DFT results

compound & space group & method & mean atomic volume [Å³ per atom] & lab value \\
\hline
Pb3SnHg2Te6 & P3m1 & AM05 & 31.3 & - \\
nickel titanium sulfide Ni₅TiS₂ & I4/mmm & r2SCAN+rVV10 & 13.6 & - \\
NbCo₂Al intermetallic & P4/mmm & rSCAN & 12.5 & - \\
IrGa intermetallic & P6₃/mmc & rSCAN & 15.8 & IrGa (Pm-3m): volume = 13.55 Å³/atom (diffraction) \\